First-principles data

According to PBE, monoclinic HgCd2BeTe4 (space group Pm, monoclinic) (biaxially strained by +0.75% in the (010) plane) has a unit-cell parameter a of 6.476 Å, a b-axis length of 4.456 Å, a c lattice constant of 9.089 Å, a crystal density of 5.981 g/cm3, a mean NN distance of 2.672 Å and a shortest bond length from Hg to its first coordination sphere of 2.859 Å.
According to PBEsol, ThSi (space group P63/mmc) (-1.5% uniaxial strain along [0001]) has a unit-cell parameter a of 5.040 Å, a c lattice constant of 5.856 Å, a crystal density of 6.705 g/cm3, a mean NN distance of 2.910 Å, a shortest bond length from Th to its first coordination sphere of 2.910 Å and a maximum first-shell bond length around thorium of 2.928 Å. Measurements on unstrained ThSi (B27, Pnma) find a density of 9.03 g/cm³ (calculated from lattice constants, X-ray).
According to PBEsol, cubic VGe3 (space group Pm-3n, cubic) (uniaxial strain ε = +0.75% along [111]) has a unit-cell parameter a of 5.014 Å, a crystal density of 7.082 g/cm3, a mean NN distance of 2.578 Å, a shortest bond length from Ge to its first coordination sphere of 2.507 Å, a maximum first-shell bond length around germanium of 3.087 Å and a mean lateral strain ε_lat of -0.389 %.
According to PBE, rhombohedral Co4SiGe3 (space group R3, rhombohedral) has a unit-cell parameter a of 6.503 Å, a c lattice constant of 7.891 Å, a crystal density of 8.305 g/cm3, a mean NN distance of 2.348 Å, a shortest bond length from Ge to its first coordination sphere of 2.371 Å and a maximum first-shell bond length around germanium of 2.871 Å.
At the LDA level, tetragonal AlGaSb2 (space group P-4m2, tetragonal) shows a unit-cell parameter a of 4.310 Å, a c lattice constant of 6.095 Å, a crystal density of 4.990 g/cm3 and a mean NN distance of 2.635 Å.
At the PBE level, tetragonal PbMn2Sm2 (space group P4/mbm, tetragonal) shows a unit-cell parameter a of 7.583 Å and a c lattice constant of 4.138 Å.
According to PBE, Co (space group Fm-3m) (spins ferromagnetic) has a unit-cell parameter a of 3.529 Å, a crystal density of 8.905 g/cm3 and a mean NN distance of 2.496 Å. In the lab, Co (Fm-3m) shows a = 3.54 Å. In the lab, Co (fcc, Fm-3m) shows a density of 8.8 g/cm³ (298 K).
At the PBE level, Co2Ni3Si10 (space group Immm) shows a unit-cell parameter a of 3.814 Å, a b-axis length of 5.383 Å, a c lattice constant of 19.05 Å, a crystal density of 4.881 g/cm3, a mean NN distance of 2.319 Å and a shortest bond length from Ni to its first coordination sphere of 2.336 Å.
At the PBE level, Sr4Cd4Pb3Te3 (space group Cm) (-4.5% biaxial strain in the (001) plane) shows a unit-cell parameter a of 16.62 Å, a b-axis length of 4.309 Å, a c lattice constant of 14.68 Å, a crystal density of 6.563 g/cm3, a mean NN distance of 3.085 Å and a shortest bond length from Pb to its first coordination sphere of 2.921 Å.
At the PBE level, Pb2SnTiO6 (space group P4mm) (-1.2% uniaxial strain along [110]) shows a unit-cell parameter a of 5.632 Å, a c lattice constant of 4.377 Å, a crystal density of 8.096 g/cm3, a mean NN distance of 2.059 Å, a shortest bond length from Pb to its first coordination sphere of 2.542 Å and a maximum first-shell bond length around lead of 2.881 Å.
According to PBE, marcasite-type RuTe2 (space group Pnnm) (+1.2% uniaxial strain along [100]) has a unit-cell parameter a of 5.429 Å, a b-axis length of 6.475 Å, a c lattice constant of 4.061 Å, a crystal density of 8.286 g/cm3, a mean NN distance of 2.662 Å and a shortest bond length from Te to its first coordination sphere of 2.662 Å. Experimentally, RuTe2 (Pnnm) has a = 5.292, b = 6.404, c = 4.012 Å (diffraction, on the paper's own axes). Experimentally, unstrained RuTe2 (pyrite, Pa-3) has a density of 9.066 g/cm³.
At the PBEsol level, ScInO3 (space group Pm-3m) shows a unit-cell parameter a of 4.011 Å, a crystal density of 5.346 g/cm3 and a mean NN distance of 2.172 Å.
According to PBEsol, monoclinic Ta2ScLaO8 (space group Cm, monoclinic) (biaxially strained by +2% in the (001) plane) has a unit-cell parameter a of 15.25 Å, a b-axis length of 3.974 Å, a c lattice constant of 5.442 Å, a crystal density of 6.808 g/cm3, a mean NN distance of 1.991 Å and a shortest bond length from La to its first coordination sphere of 2.395 Å.
At the rev-vdW-DF2 level, AlBN2 (space group P-62m) shows a unit-cell parameter a of 4.903 Å, a c lattice constant of 6.417 Å, a crystal density of 2.454 g/cm3 and a mean NN distance of 1.559 Å.
At the PBE level, delta′-Ti2N (space group I41/amd) (+0.75% biaxial strain in the (001) plane) shows a unit-cell parameter a of 4.180 Å, a c lattice constant of 8.834 Å, a crystal density of 4.724 g/cm3, a mean NN distance of 2.046 Å, a shortest bond length from Ti to its first coordination sphere of 2.046 Å and a maximum first-shell bond length around titanium of 2.096 Å. As measured, unstrained Ti2N (P42/mnm) has a density of 4.913 g/cm³ (X-ray density). As measured, unstrained Ti2N (α, tetragonal, I41/amd) has a = 4.14, c = 8.805 Å.
At the PBE level, monoclinic Pb7IrFe4 (space group Cm, monoclinic) shows a unit-cell parameter a of 11.39 Å, a b-axis length of 8.634 Å, a c lattice constant of 7.122 Å and an angle β between the conventional lattice vectors a and c of 128.4 deg.